Computed values

* ZrGeTe (P4/nmm): PBEsol V/N 21.1 Å³/atom [expt.: volume = 21.42 Å³/atom (diffraction)]
* RhCuTe4 (P2/m), at a pressure of 4 GPa: r²SCAN lowest zone-center optical phonon frequency (negative if imaginary) 72.05 cm-1
* M-type LuTaO4 (C2/c): MACE-MPA-0 (machine-learned potential) E_form -3.46 eV atom⁻¹
* CaAcGaO4 (I4mm): r²SCAN static dielectric constant 31.6
* CsRbGeBr4 (I4mm): LDA V/N 34.6 Å³/atom
* Li2InBiCl6 (R-3): HSE06 calculated minimum direct band gap 3.642 eV
* Ti3ZnN (P63/mmc): PET-OMat-S (machine-learned potential) (remark: without LO-TO splitting) highest Γ-point phonon frequency 818 cm-1
* Sc2BiSbO8 (Cmmm): PET-OMAD-S (machine-learned potential) (remark: without LO-TO splitting) highest Γ-point phonon frequency 705 cm-1